DFT results

compound	symmetry	case	theory	mean atomic volume [Å^3/atom]	experiment
zinc-blende mercury selenide	-	biaxially strained by -1% in the (110) plane	SCAN	28.8	unstrained HgSe (F-43m): volume 27.98 Å³/atom (diffraction)
ordered Mg₀.₇₅Hg₀.₂₅Te	P4̄3m, cubic	-	MACE-MPA-0 (machine-learned potential)	35.3	-
CsRbCaCl₂Br₂	I4mm, tetragonal	-	PET-MAD-S 1.6 (machine-learned potential)	36.6	-
NbTi2Mo5	I4/mmm	-	GGA-PBEsol	15.5	-
WAlO₄	Cmmm, orthorhombic	biaxially strained by +1% in the (001) plane	PET-OMAD-S (machine-learned potential)	10.1	unstrained WAlO4 (C2/m): volume 9.78 Å³/atom (diffraction)
WAlSe₄	Cmmm, orthorhombic	-	HSE	22.4	-
InGaSSe₂	Cc, monoclinic	biaxially strained by -1.5% in the (010) plane	r²SCAN	25.9	-
CaPd₂AsP₃	Imm2, orthorhombic	biaxially strained by +2.4% in the (001) plane	BEEF-vdW	21.3	-
NaIrSeS	Cm, monoclinic	-	PET-OMAD-S (machine-learned potential)	18.8	-
AuSn	P6̄m2, hexagonal	-	GGA-PBEsol	23.6	AuSn (P63/mmc): volume 22.35 Å³/atom (diffraction)
CuPd₂In₃	P4/mmm, tetragonal	-	PET-MAD-S 1.6 (machine-learned potential)	17.2	-
Rb₂NaInI₄	P2/m, monoclinic	biaxially strained by -0.75% in the (100) plane	PET-OMAD-S+D3(BJ) (machine-learned potential)	39.2	-
ordered Sr₀.₅Ca₀.₅MoO₄	I4̄, tetragonal	-	DFT-LDA	12.9	-
RbNa₂H₃	Immm, orthorhombic	+1.5% [001] uniaxial strain	GGA-PBEsol	18.1	-
lithium chromium oxide	P2/c, monoclinic	-	HSE	8.7	LiCrO2 (R-3m): volume 8.76 Å³/atom (diffraction)
NaYRuH6	F-43m	-1.6% biaxial strain in the (111) plane	vdW-DF3-opt2	9.2	-
CaSnSe₂	R3̄m, rhombohedral	-	DFT-LDA	25.8	-
In₄NAs₂Bi	P3m1, trigonal	-	r2SCAN+SOC	27.1	-
YScAl₂N₄	P2/m, monoclinic	-	PET-MAD-S 1.6 (machine-learned potential)	10.6	-
ordered Sn₀.₅Si₀.₅O₂	Pmmm, orthorhombic	-	HSE	10.0	-
AgGa₂AsTe₂	I4̄m2, tetragonal	-	mBEEF	27.9	-
YIrNiP₂	I4̄m2, tetragonal	-	DFT-LDA	14.5	-
Ag2CdSiSe3Te	Cm	-1.5% biaxial strain in the (100) plane	SOGGA	25.5	-
ordered Mg₀.₅Zn₀.₅O	Cmmm, orthorhombic	biaxially strained by -0.75% in the (001) plane	rigid-ion Morse (force field)	12.3	-